{"compound": "SnBiSbTe4", "system": "neutral Bi-on-Sn antisite defect (Bi_{Sn}) in a sheet, 28-atom supercell", "method": "DFT-PBE", "remark": "doubtful: the moment doesn't fit the electron count, so bands are partly filled on this k-mesh", "net spin magnetization integrated over the cell [μB]": 0.725, "highest spin moment of any atom [μB]": 0.079}
{"compound": "WPtNi", "space_group": "Imm2", "system": "(100) facet, film 6.8 angstroms in thickness", "method": "DFT (LDA)", "WF [eV]": 5.15}
{"compound": "Nb3WS4Te4", "space_group": "R3m", "method": "r2SCAN+D3(BJ)-ATM", "remark": "doubtful", "density of states within about 0.4 eV of the Fermi energy [states/eV per atom]": 0.511}
{"compound": "MgZnO2", "space_group": "Cm", "system": "neutral vacant Zn site (Va_{Zn}) (site 1 of 4), relative to the pure elements, supercell of 32 atoms", "method": "SevenNet-0 (machine-learned potential)", "ΔE_f [eV]": 5.49}
{"compound": "InGa2Al2Sb5", "space_group": "R3m", "system": "(11-20) facet, film 4.4 angstroms in thickness", "method": "PBE+D3(BJ)", "E_vac − E_CBM [eV]": 3.74}
{"compound": "PdNiGe2", "space_group": "P21/m", "method": "MACE-MPA-0 (machine-learned potential)", "isotropic shear modulus μ (Hill approximation) [GPa]": 42.31, "E_Hill [GPa]": 113.0}
{"compound": "Nb6AlSn", "space_group": "Pm-3", "method": "r2SCAN+rVV10", "density of states within about 0.4 eV of the Fermi energy [states/eV per atom]": 1.160}
{"compound": "C", "space_group": "Fd-3m", "system": "(111) surface, 12.3 Å film, hydrogen-capped", "method": "DFT (r2SCAN)", "E_vac − E_CBM [eV]": 0.41}
{"compound": "Al", "method": "DFT (LDA)", "average volume per atom [Å3/atom]": 15.9, "lab value": "volume 16.41 Å³/atom (diffraction)"}
{"compound": "WSSe", "space_group": "P-3m1", "system": "sheet, 2 layers", "method": "HSE06@PBE", "calculated bandgap [eV]": 1.57, "lab value": "WSSe (P3m1): optical gap 1.84 eV (film, 1 layer, photoluminescence band centre)"}
{"compound": "NbMoS2Se2", "space_group": "P-6m2", "method": "GFN1-xTB (tight binding)", "remark": "doubtful: it relaxed to a cell whose proportions differ from the given one's by over 8%", "density of states within about 0.4 eV of the Fermi energy [states/eV per atom]": 0.665}
{"compound": "HfZrTi2N4", "space_group": "I-4m2", "system": "vanadium incorporated on the Ti sublattice (site 2 of 2), 1 out of 8", "method": "DFT (LDA)", "density of states within about 0.4 eV of the Fermi energy [states/eV per atom]": 0.443, "spin polarization near E_F [%]": 3.02, "net spin magnetization integrated over the cell [μB]": 0.950, "highest spin moment of any atom [μB]": 0.890}
{"compound": "In2SeS", "space_group": "Pmn21", "method": "SCAN", "calculated bandgap [eV]": 1.46}
{"compound": "MgBrI", "space_group": "P3m1", "system": "2D form, number of layers: 3", "method": "DFT (r2SCAN)", "remark": "doubtful", "E_vac − E_CBM [eV]": 2.44}
{"compound": "rutile-type SiO2", "system": "(110) facet, film 9.0 angstroms in thickness", "method": "MACE-MPA-0+D3(BJ) (machine-learned potential)", "surface energy per unit area [J m-2]": 1.59, "lab value": "SiO2 (phase not stated): mean surface energy 0.2577 J/m² (powder, filler surface in air, sum of dispersion and polar components, gravimetric wetting measurement)"}
{"compound": "Li4Ge2Se5S", "space_group": "P1", "method": "DFT-PBE", "energy of mixing ΔE_mix (reference states: Li2GeS3 and Li2GeSe3, both in space group Cc) [meV atom⁻¹]": 10.95}